Task: estimate the r²SCAN result for SnSi<sub>2</sub>Ge<sub>3</sub> (P3m1) (remark: doubtful: it includes the strain energy of another functional's geometry).
Answer: E<sub>f</sub> 0.1 eV/atom

Q: What does PBE give for CdCu<sub>3</sub>O<sub>4</sub> (P3m1)?
A: The E<sub>f</sub> is -0.5 eV/atom.

Q: What does PET-MAD-S 1.6 (machine-learned potential) give for Na<sub>6</sub>CS (Pmmm)?
A: The E<sub>f</sub> is 0.0 eV/atom.

Q: What does LDA give for NaMgGa<sub>8</sub> (C2/m) (remark: doubtful: it includes the strain energy of another functional's geometry)?
A: The E<sub>f</sub> is -0.1 eV/atom.

Q: What does WC give for PbCdTe<sub>2</sub> (Cm) (remark: doubtful: it includes the strain energy of another functional's geometry)?
A: The E<sub>f</sub> is -0.3 eV/atom.

Q: What does PBEsol give for ordered InSb<sub>0.5</sub>As<sub>0.5</sub> (P-4m2) (P-4m2 configuration, 22% heteroatomic pairs) (remark: doubtful: it includes the strain energy of another functional's geometry)?
A: The E<sub>f</sub> is -0.1 eV/atom.

Task: estimate the LDA result for In<sub>3</sub>Ga<sub>2</sub>N<sub>4</sub>As (R3m).
Answer: E<sub>f</sub> -0.3 eV/atom

Task: estimate the PBE result for ordered W<sub>0.5</sub>Mo<sub>0.5</sub>O<sub>3</sub> (P4mm).
Answer: E<sub>f</sub> -2.0 eV/atom

Task: estimate the PBE result for LaCo<sub>2</sub>GeSi (P4/nmm).
Answer: E<sub>f</sub> -0.6 eV/atom

Task: estimate the LDA result for HGaO<sub>2</sub> (P2<sub>1</sub>3) (remark: doubtful).
Answer: E<sub>f</sub> -1.8 eV/atom
When HGaO2 (Pnma) is measured, the formation enthalpy is -705.1 kJ/mol (powder, from solubility measurements and heat-capacity entropy).

Task: estimate the PBE+D3 result for PbCaO<sub>2</sub> (Pmma) (remark: doubtful: it includes the strain energy of another functional's geometry).
Answer: E<sub>f</sub> -2.0 eV/atom

Task: estimate the PBE result for Cd<sub>2</sub>HgS<sub>2</sub>Se (Imm2).
Answer: E<sub>f</sub> -0.5 eV/atom

Task: estimate the PBE result for In<sub>3</sub>Al<sub>3</sub>PSb<sub>5</sub> (P3m1) (remark: doubtful: it includes the strain energy of another functional's geometry).
Answer: E<sub>f</sub> -0.1 eV/atom

Task: estimate the PBEsol result for PbGa9 (C2).
Answer: E<sub>f</sub> 0.0 eV/atom

Task: estimate the PET-MAD-S 1.6 (machine-learned potential) result for In<sub>5</sub>BN<sub>6</sub> (P31m).
Answer: E<sub>f</sub> -0.1 eV/atom

Q: What does PET-OMat-S (machine-learned potential) give for BaAg<sub>2</sub>SnSe<sub>4</sub> (I222)?
A: The E<sub>f</sub> is -0.7 eV/atom.